1. InGaN2 [P3m1], +2.4% biaxial strain in the (0001) plane: PBE average volume per atom 14 Å^3/atom
2. stishovite (silica) [P42/mnm, no. 136], -3.6% uniaxial strain along [110]: PBEsol average volume per atom 8 Å^3/atom; vs experiment: unstrained SiO2 (P42/mnm): volume = 7.75 Å³/atom (diffraction)